First-principles data

[PBEsol] NiPdCo (space group P3m1, no. 156): cell length a = 2.590 Å, unit cell dimension c = 6.197 Å
[PBEsol] L12 PtFe3 (space group Pm-3m, no. 221): cell length a = 3.667 Å, crystal density = 12.21 g/cc, mean distance to the closest neighbouring atom = 2.593 Å, smallest interatomic separation = 2.593 Å [experiment: a = 3.73 Å (L1_2 cubic)]
[PBE] ZnHfF6 (space group Fm-3m), Cr substituting for Zn, 1 in 4: cell length a = 8.161 Å, mean dopant–neighbour distance over the 6 closest atoms = 2.072 Å, relative variation of the volume per atom = 0.994 %
[r2SCAN] wurtzite LiBr, Na incorporated on the Li sublattice, 1 in 18: cell length a = 4.179 Å, unit cell dimension c = 6.694 Å, mean dopant–neighbour distance over the 4 closest atoms = 2.765 Å, relative variation of the volume per atom = 1.981 %
[PBEsol] CdMgSSe (space group P3m1, no. 156): cell length a = 4.170 Å, unit cell dimension c = 6.734 Å
[PBEsol] Sn4As3 (space group R-3m, no. 166), P incorporated on the As sublattice (site 2 of 2), 16.7% P: cell length a = 4.065 Å, unit cell dimension c = 35.70 Å, mean dopant–neighbour distance over the 6 closest atoms = 2.780 Å, relative variation of the volume per atom = -1.278 %
[PBE+D3(BJ)] ZrTe2 (space group P-3m1): cell length a = 3.866 Å, unit cell dimension c = 6.518 Å, crystal density = 6.820 g/cc, mean distance to the closest neighbouring atom = 2.881 Å, average layer-to-layer distance = 6.518 Å [experiment: a = 3.945, c = 6.624 Å, density 6.38 g/cm³]
[PBE+D3(BJ)] SnCdGe2Te2 (space group R3m, no. 160): cell length a = 4.190 Å, unit cell dimension c = 35.64 Å
[PBE] NiCo2Si6 (space group I4/mmm, no. 139): cell length a = 3.797 Å, unit cell dimension c = 16.13 Å, crystal density = 4.926 g/cc, mean distance to the closest neighbouring atom = 2.313 Å, smallest interatomic separation = 2.301 Å
[PBEsol] OsMg2H6 (space group Fm-3m, no. 225), Sc incorporated on the Mg sublattice, 1 in 8: cell length a = 6.617 Å, mean dopant–neighbour distance over the 12 closest atoms = 2.300 Å, relative variation of the volume per atom = 0.197 %
[PBE] Ti2ZrPb3O9 (space group Pmm2, no. 25): cell length a = 3.954 Å, lattice constant b = 11.77 Å, unit cell dimension c = 4.627 Å
[PBE] hcp Rh: cell length a = 2.730 Å, unit cell dimension c = 4.396 Å, crystal density = 12.04 g/cc, mean distance to the closest neighbouring atom = 2.705 Å, smallest interatomic separation = 2.705 Å [experiment: Rh (cubic, Fm-3m): density 12.4 g/cm³]
[PBEsol] SnGe2C3 (space group P3m1, no. 156): cell length a = 3.347 Å, unit cell dimension c = 8.221 Å, crystal density = 6.247 g/cc, mean distance to the closest neighbouring atom = 2.004 Å, mean separation ⟨d⟩ between germanium and its 4 closest neighbors = 2.019 Å
[r2SCAN] Hf2Ta2CN3 (space group P-6m2, no. 187): cell length a = 3.141 Å, unit cell dimension c = 10.68 Å
[PBEsol] SnTiO4 (space group Pmn21, no. 31): cell length a = 3.077 Å, lattice constant b = 9.392 Å, unit cell dimension c = 4.685 Å
[PBEsol] TiMoN2 (space group P-3m1), C substituting for N, 1 in 18: cell length a = 2.837 Å, unit cell dimension c = 5.524 Å, mean dopant–neighbour distance over the 6 closest atoms = 2.144 Å, relative variation of the volume per atom = 0.438 %